Simulation summary

With SevenNet-l3i5+D3(BJ) (machine-learned potential), we obtain for Cs2KZrOF5 (I4mm) a V/N of 20.6 Å³ per atom.
Calculations on Hf3ZrO8 (Amm2) (+2% biaxial strain in the (001) plane) with PET-MAD-S 1.6 (machine-learned potential) yield a V/N of 11.5 Å³ per atom.
Calculations on tetragonal LuNb2Al4 (I4/mmm, no. 139) (+2% biaxial strain in the (001) plane) with r2SCAN yield a V/N of 18.6 Å³ per atom.
With SevenNet-0 (machine-learned potential), we obtain for monoclinic Mg3Al2P4 (C2/c, no. 15) (at 1.5 GPa) a V/N of 19.6 Å³ per atom.
Experiment gives LaCoO3 (Pm-3m) at ambient pressure a volume of 11.15 Å³/atom (diffraction). Calculations on orthorhombic LaCoO3 (Imma, no. 74) (at 3 GPa) with SOGGA yield a V/N of 10.6 Å³ per atom.
Calculations on monoclinic MgGeIn2Ga2O8 (Cm, no. 8) with PBEsol yield a V/N of 11.8 Å³ per atom.
With PBEsol, we obtain for monoclinic Nb2NiBi (P21/m, no. 11) a V/N of 17.9 Å³ per atom.
Calculations on orthorhombic Ti4Au (Fmmm, no. 69) with PBEsol (remark: doubtful: it relaxed to a cell whose proportions differ from the given one's by over 8%) yield a V/N of 16.5 Å³ per atom.
Calculations on tetragonal HgBe4S5 (I-4, no. 82) with PBEsol+D3 yield a V/N of 15.7 Å³ per atom.
With MACE-MPA-0 (machine-learned potential), we obtain for orthorhombic Pd5AuCu8 (Amm2, no. 38) (remark: doubtful: it relaxed to a cell whose proportions differ from the given one's by over 8%) a V/N of 13.7 Å³ per atom.
Calculations on tetragonal Pb3Cd2S5 (I4/mmm, no. 139) (+1.5% biaxial strain in the (100) plane) with PBEsol yield a V/N of 23.9 Å³ per atom.
With PBEsol, we obtain for tetragonal LiGaCl4 (I-4, no. 82) a V/N of 27.1 Å³ per atom.
With r2SCAN+rVV10, we obtain for trigonal NbW3Se5Te3 (P3m1, no. 156) a V/N of 22.8 Å³ per atom.
Calculations on Cu2Te (Cmcm) with r2SCAN+D3(BJ) yield a V/N of 19.1 Å³ per atom.
With AM05, we obtain for Cu3Ga (Fm-3m) a V/N of 12.1 Å³ per atom.
Calculations on tetragonal ordered Mg0.4Hg0.6Te (I-4m2, no. 119) with LDA yield a V/N of 33.2 Å³ per atom.
With PBEsol, we obtain for rhombohedral In4Al3P5As2 (R3m, no. 160) a V/N of 23.9 Å³ per atom.
Calculations on HgAsSb (P3m1) with vdW-DF3-opt1 yield a V/N of 25.9 Å³ per atom.
Calculations on C4H12Ge (Pnma) with r2SCAN+D3(BJ) yield a V/N of 9.4 Å³ per atom.
Calculations on trigonal Ti2Nb2CN (P3m1, no. 156) with MS1 yield a V/N of 13.3 Å³ per atom.
Calculations on hexagonal MoZn5 (P-62m, no. 189) with HSE06 yield a V/N of 14.7 Å³ per atom.
When InSb (F-43m) at ambient pressure is measured, the volume is 33.98 Å³/atom (diffraction). With WC, we obtain for wurtzite InSb (P63mc, no. 186) (at 1 GPa) a V/N of 34.2 Å³ per atom.
Calculations on CeNi (Cmcm) (-0.5% uniaxial strain along [010]) with PBEsol yield a V/N of 19.1 Å³ per atom.
Calculations on tetragonal TiPt2Al (P4/mmm, no. 123) with rev-vdW-DF2 yield a V/N of 14.8 Å³ per atom.
Calculations on Nb3Mo2WC2N4 (Cm) with HSE12s yield a V/N of 10.3 Å³ per atom.
With PET-OMat-S (machine-learned potential), we obtain for hexagonal SrNiO3 (P63mc, no. 186) a V/N of 12.4 Å³ per atom.
Calculations on tetragonal RaCr2Bi2 (I4/mmm, no. 139) (-1% biaxial strain in the (110) plane) with PBEsol yield a V/N of 27.8 Å³ per atom.
With r2SCAN+D3(BJ), we obtain for triclinic C8H28F6N2O4V2 (P-1, no. 2) (at 2 GPa) a V/N of 7.8 Å³ per atom.
With MACE-MPA-0 (machine-learned potential), we obtain for cubic ScHfIrCo (F-43m, no. 216) (-2% biaxial strain in the (110) plane) a V/N of 16.1 Å³ per atom.
With r2SCAN+rVV10, we obtain for monoclinic Cd2Ti2SnO8 (C2/m, no. 12) a V/N of 12.4 Å³ per atom.
Calculations on triclinic C6H2B2Cl2Se4 (P-1, no. 2) (at 2 GPa) with HSE06+D3 yield a V/N of 17.0 Å³ per atom.
With r2SCAN, we obtain for layered perovskite Sr2MoO4 (I4/mmm, no. 139) a V/N of 14.1 Å³ per atom.